Measurements on SrS (Fm-3m) find a volume of 27.26 Å³/atom (diffraction). At the DFT-PBE level, rock-salt SrS shows a V/N of 28 Å³ per atom.

Experimentally, H4 Mg10 O18 Si3 (superhydrous B, Pnnm) has a formation enthalpy of -9328 kJ/mol (298 K, drop-solution calorimetry). According to optB88-vdW, H4 Mg10 O18 Si3 in #34 has a formation energy per atom of -2.7 eV per atom.

As measured, Ba1 Gd2 O5 Zn1 (Pnma) has a static permittivity of 17.2 (ceramic, at 9.8 GHz). At the r2SCAN+D3, with HSE06's ε∞ level, Ba1 Gd2 O5 Zn1 in #62 shows an εs of 20.

When EuF3 (Pnma) is measured, a = 6.616, b = 7.013, c = 4.392 Å (diffraction, on the paper's own axes). According to DFT-PBE, orthorhombic EuF3 has a lattice parameter a of 6.674 Å, a b lattice parameter of 7.106 Å and a c lattice constant of 4.456 Å.

At the DFT-HSE06 level, I1 S1 Sc1 in #59 shows a calculated bandgap energy of 2.9 eV.

According to r2SCAN+rVV10, Nb2AlC MAX phase has a second-order elastic constant C33 of 316 GPa, a second-order elastic constant C44 of 149 GPa and a second-order elastic constant C66 of 112 GPa.

Experimentally, Nb5 Si3 (I4/mcm) has a = 6.57 Å (α, tetragonal). According to HSEsol, Nb5 Si3 in #140 has a lattice parameter a of 6.517 Å and a c lattice constant of 11.793 Å.

According to HSE06+D3, pyrite-type NiSe2 (remark: D3 may have made this false) has a spin magnetic moment μS on the nickel atom of 1.43 μ_B.

At the AM05 level, NbRh3 in Pm-3m shows a second-order elastic constant C33 of 450 GPa, a second-order elastic constant C44 of 206 GPa and a second-order elastic constant C66 of 206 GPa.

As measured, ZrSe3 (P21/m) has an optical gap of 1.2 eV (ZrSe3 type, optical absorption). At the DD-RSH-CAM with spin-orbit coupling level, ZrSe3 in P21/m (on the r2SCAN+rVV10 structure) shows a calculated bandgap energy of 1.0 eV.

In the lab, Rb2TeBr6 (Fm-3m) shows an optical gap of 2.07 eV (powder, UV-visible absorption edge). According to r2SCAN+rVV10 with independent particles and HSE06's gap, where absorption reaches 1 per μm, vacancy-ordered double perovskite Rb2TeBr6 (on the r2SCAN+rVV10 structure) (remark: by direct transitions alone, 0.34 eV above the indirect gap) has a calculated optical band gap energy of 2.76 eV.

At the PBE+D3 level, orthorhombic GdMnO3 shows a formation energy per atom of -2.7 eV per atom.